Within hybrid DFT (HSE06), Ag5Sn2 (P-1) (+1.6% equibiaxial strain in (010)) is found to have an average DOS within approximately ±0.2 eV of the Fermi level of 0.242 states/eV per atom.
Y3Pd2Mg (P4/mmm) was studied in optB86b-vdW, where its average DOS within approximately ±0.2 eV of the Fermi level equals 0.726 states/eV per atom.
Within r²SCAN+SOC, ScRh4Ga3 (R-3m) is found to have an average DOS within approximately ±0.2 eV of the Fermi level of 0.287 states/eV per atom.
Within DFT (r2SCAN), Zr3NbIn2C2 (P3m1) is found to have an average DOS within approximately ±0.2 eV of the Fermi level of 0.342 states/eV per atom, a Voigt–Reuss–Hill shear modulus of 86.28 GPa, a modulus of elasticity (Hill average) of 212.7 GPa, a C11 of 244.4 GPa, a C12 of 62.61 GPa and a C13 of 86.16 GPa.
CaAuBi (P63mc) (+3% biaxial strain in the (0001) plane, other dimensions held) was studied in DFT (r2SCAN), where its average DOS within approximately ±0.2 eV of the Fermi level equals 0.118 states/eV per atom, its ΔE vs. the undeformed cell equals 21.23 meV/atom and its average in-plane normal stress (+ tensile, − compressive) equals 3.961 GPa.
Within DFT (r2SCAN), ZrNbSiGe (Pmmm) (-0.5% equibiaxial strain in (100)) is found to have an average DOS within approximately ±0.2 eV of the Fermi level of 0.543 states/eV per atom, a mean Fermi speed of 5.568 10⁵ m/s, a ΔE vs. the undeformed cell of 0.670 meV/atom and an average in-plane normal stress (+ tensile, − compressive) of -1.008 GPa.
Within DFT (PBEsol), Pt7In3 (C2/m) (-1.6% uniaxial strain along [010]) is found to have an average DOS within approximately ±0.2 eV of the Fermi level of 0.545 states/eV per atom, a ΔE vs. the undeformed cell of 1.622 meV/atom and a uniaxial stress (tension positive) of -1.935 GPa.
rock salt scandium monoselenide (under biaxial strain of -4.5% in the (111) plane, other dimensions fixed) was studied in WC, where its average DOS within approximately ±0.2 eV of the Fermi level equals 0.515 states/eV per atom, its mean Fermi speed equals 7.203 10⁵ m/s, its ΔE vs. the undeformed cell equals 55.75 meV/atom and its average in-plane normal stress (+ tensile, − compressive) equals -10.97 GPa.
MoIrSi (P-62m) was studied in DFT (LDA), where its average DOS within approximately ±0.2 eV of the Fermi level equals 0.893 states/eV per atom.
MnFe5GeGa (Amm2) (uniaxially strained by +1.5% along [010]) was studied in DFT (PBEsol), where its average DOS within approximately ±0.2 eV of the Fermi level equals 0.846 states/eV per atom, its DOS spin polarization near EF equals 13.36 %, its largest local magnetic moment (spin contribution) equals 2.187 μB, its ΔE vs. the undeformed cell equals 1.555 meV/atom and its uniaxial stress (tension positive) equals 2.808 GPa.
Within r²SCAN+SOC, CeAg3Bi2 (P-3m1) is found to have an average DOS within approximately ±0.2 eV of the Fermi level of 1.159 states/eV per atom, a largest local magnetic moment (spin contribution) of 0.998 μB and a magnitude of the largest atomic orbital magnetic moment of 0.410 μB.
Within WC, TiTaAl6 (C2/m) is found to have an average DOS within approximately ±0.2 eV of the Fermi level of 0.318 states/eV per atom.
Within DFT (LDA), NiAs-type IrSn (+0.75% equibiaxial strain in (11-20)) is found to have an average DOS within approximately ±0.2 eV of the Fermi level of 0.392 states/eV per atom, a mean Fermi speed of 7.774 10⁵ m/s, a ΔE vs. the undeformed cell of 1.242 meV/atom and an average in-plane normal stress (+ tensile, − compressive) of 1.260 GPa.
Within r²SCAN+rVV10, CaNiO (P42/mmc) (on the lattice of CaNiN) (remark: doubtful: the average over energy may be far from the value at the Fermi level itself, and can even change the other way) is found to have an average DOS within approximately ±0.2 eV of the Fermi level of 0.331 states/eV per atom.
Ni2Au (P-3m1) was studied in r²SCAN-L, where its average DOS within approximately ±0.2 eV of the Fermi level equals 1.102 states/eV per atom, its mean Fermi speed equals 2.938 10⁵ m/s, its DOS spin polarization near EF equals -68.12 % and its largest local magnetic moment (spin contribution) equals 0.669 μB.
Within DFT (LDA), NiCuAl (Imma) (at 1.5 GPa) is found to have an average DOS within approximately ±0.2 eV of the Fermi level of 0.481 states/eV per atom.
NbV2C (Cmcm) was studied in rev-vdW-DF2, where its average DOS within approximately ±0.2 eV of the Fermi level equals 0.522 states/eV per atom.
sudovikovite (platinum diselenide) (+1.5% equibiaxial strain in (0001)) was studied in DFT (r2SCAN), where its average DOS within approximately ±0.2 eV of the Fermi level equals 0.215 states/eV per atom and its mean Fermi speed equals 3.836 10⁵ m/s.
Pt3Si (C2/m) (-3% biaxial strain in the (100) plane) was studied in optB88-vdW, where its average DOS within approximately ±0.2 eV of the Fermi level equals 0.300 states/eV per atom.
Within hybrid DFT (HSE06), ZrIn6 (Fm-3m) is found to have an average DOS within approximately ±0.2 eV of the Fermi level of 0.437 states/eV per atom.
Within BLYP, W2Ru7Ir (P3m1) is found to have an average DOS within approximately ±0.2 eV of the Fermi level of 0.855 states/eV per atom.
Within hybrid DFT (HSE06), L10 CoPt (P4/mmm) is found to have an average DOS within approximately ±0.2 eV of the Fermi level of 0.390 states/eV per atom, a DOS spin polarization near EF of -44.58 % and a largest local magnetic moment (spin contribution) of 2.310 μB. When it is measured, the ordered moment is 1.7 μB (for Co, on a powder).
AuSb (P21/m) was studied in DFT (LDA), where its average DOS within approximately ±0.2 eV of the Fermi level equals 0.418 states/eV per atom and its mean Fermi speed equals 10.53 10⁵ m/s.
CoTaMo4 (Cmmm) was studied in DFT (PBEsol), where its average DOS within approximately ±0.2 eV of the Fermi level equals 1.020 states/eV per atom, its DOS spin polarization near EF equals 4.74 % and its largest local magnetic moment (spin contribution) equals 1.348 μB.